Simulation summary

According to rev-vdW-DF2, orthorhombic NbW2ReS8 [Pmm2] has a lattice constant a of 3.181 Å, a lattice constant b of 12.39 Å and a lattice constant c of 5.512 Å.
According to DFT-PBEsol, the (010) orthorhombic Ta2NbCN2 surface [Amm2] (thickness t = 18.3 Å) has a density of states within about 0.2 eV of the Fermi level of 0.381 states/eV per atom.
At the DFT-PBE level, a silicon-for-aluminum substitution (site 1 of 3) in rhombohedral InAl3O6 [R3] (1 of 12 replaced) shows a substitution energy of 3.14 eV.
According to WC, the (010) orthorhombic Hf2ZrCN2 surface [Imm2] (thickness t = 6.9 Å) has a density of states within about 0.2 eV of the Fermi level of 0.279 states/eV per atom.
According to DFT-HSE06, monoclinic Na2BiSbO4 [C2] has a calculated smallest direct gap of 2.030 eV.
At the DFT-PBE level, Nb substituting for W in Ta2WMoN4 [P-6m2] (1 in 4) shows a lattice constant a of 2.894 Å, a lattice constant c of 11.67 Å, a mean distance from the doped site to its 6 nearest neighbours of 2.183 Å and a change in volume per atom of 0.300 %.
At the PBEsol+D3(BJ) level, a sheet of Bi2Sb4Te9 [Cm] (2 layers) shows an ionization energy of 4.96 eV.
According to DFT-PBE, a neutral vacant palladium site in L12 Pd3Sn [Pm-3m] (32-atom host supercell, Sn-rich regime) has a formation energy of 0.49 eV.
At the DFT-PBEsol level, a freestanding sheet of Hf2Se3S shows an ionization energy of 5.62 eV.
According to DFT-r2SCAN, olivine-type LiMnAsO4 (remark: not the ground state) has a formation energy of -1.86 eV/atom.
At the PW91 level, the (010) face of modderite (CoAs) (thickness t = 3.4 Å) shows a density of states within about 0.4 eV of the Fermi level of 0.730 states/eV per atom.
At the PET-OMat-S (machine-learned potential) level, neutral carbon on the silicon site (site 2 of 2) in 4H-SiC [P63mc] (32-atom host supercell, C-rich regime) shows a formation energy of 3.17 eV.
According to DFT-r2SCAN, the (10-10) surface of Cu2Al3 [P-3m1] (14.4 Å film) (remark: doubtful: it includes the strain energy of another functional's geometry) has a surface energy of 1.62 J/m2.
According to DFT-PBE, monoclinic HfSiO4 [P21] has a calculated widest gap near the Fermi level of 4.860 eV and a calculated gap between filled and empty levels of 4.860 eV. Experiment gives HfSiO4 (amorphous) a band gap of 6.0 eV.
According to DFT-PBEsol, the (001) MnP-type PdGe surface [Pnma] (thickness t = 6.2 Å) has a mean distance to the nearest neighbour of 2.475 Å, a distance between the film's outermost nuclei of 5.098 Å and a shortest distance between two atoms of 2.466 Å.
According to DFT-PBEsol, the (010) monoclinic Li4Cl3Br surface [C2/m] (thickness t = 7.3 Å) has a distance between the film's outermost nuclei of 5.996 Å.
At the DFT-PBE level, the (010) orthorhombic SnSiO4 surface [Cmmm] (thickness t = 6.4 Å) shows an electron affinity of 5.73 eV.
At the DFT-PBEsol level, the (110) AlAs surface (thickness t = 10.0 Å) shows a mean distance to the nearest neighbour of 2.445 Å, a distance between the film's outermost nuclei of 8.486 Å and a shortest distance between two atoms of 2.425 Å.
At the DFT-PBEsol level, orthorhombic ZrPt [Cmcm] shows a lattice constant a of 3.393 Å, a lattice constant b of 10.31 Å, a lattice constant c of 4.275 Å, a density of 12.72 g/cm³, a mean distance to the nearest neighbour of 2.753 Å and a shortest distance between two atoms of 2.753 Å.
At the DFT-PBEsol level, monoclinic Nb5TeSeS2 [Cm] shows a formation energy of -0.81 eV/atom.
At the DFT-PBE level, rutile GeO2 shows a calculated smallest direct gap of 1.651 eV. In experiments on it, the band gap is 4.68 eV (rutile, 10 K, optical absorption).
At the DFT-PBEsol level, a neutral hydrogen interstitial in rocksalt InN (cell size N_atoms = 32) shows a largest shift of a host atom of 0.230 Å.
At the DFT-r2SCAN level, the (11-20) rhombohedral TlYS2 surface [R-3m] (thickness t = 5.9 Å) shows a surface energy of 0.83 J/m2.
According to DFT-PBE, inverse spinel Cd2SnO4 [Imma] has a lattice constant a of 6.529 Å, a lattice constant b of 6.571 Å and a lattice constant c of 9.571 Å.
At the DFT-PBEsol level, the (100) tetragonal Al3PAs2 surface [I-4m2] (thickness t = 4.0 Å) shows a calculated smallest direct gap of 2.060 eV.
According to PBE+D3, the (110) D03 Mg3La surface (thickness t = 10.5 Å) has a density of states within about 0.2 eV of the Fermi level of 0.715 states/eV per atom.
At the rev-vdW-DF2 level, Ga4Al2P5N [C2] shows a calculated widest gap near the Fermi level of 0.942 eV and a calculated gap between filled and empty levels of 0.942 eV.
According to DFT-PBE, Ag has a density of states within about 0.2 eV of the Fermi level of 0.262 states/eV per atom and a mean Fermi velocity of 14.25 10⁵ m/s.
According to EAM (force field), the (110) cubic Co surface [Fm-3m] (thickness t = 6.1 Å) has a surface energy of 2.28 J/m2. As measured, Co (Fm-3m) has a mean surface energy of 1.95 J/m² (solid-vapour, near melting point).
At the DFT-r2SCAN level, Mg2Zn2SiGeS8 [C2/m] (remark: doubtful: the gap is so narrow that the bands may be inverted) shows a hole mass (harmonic mean over directions) of 1.106 m_e.
At the DFT-r2SCAN level, an yttrium-for-barium substitution in tetragonal Ba2ZrTiO6 [P4mm] (1 of 6 replaced) shows a calculated widest gap near the Fermi level of 3.287 eV and a calculated gap between filled and empty levels of 0.000 eV. In the lab, undoped Ba2ZrTiO6 (alloy, Pm-3m) shows a band gap of 3.3 eV (diffuse reflectance).
According to DFT-PBE, LiGeSiN3 [Cm] has a volume of 10.7 Å³/atom.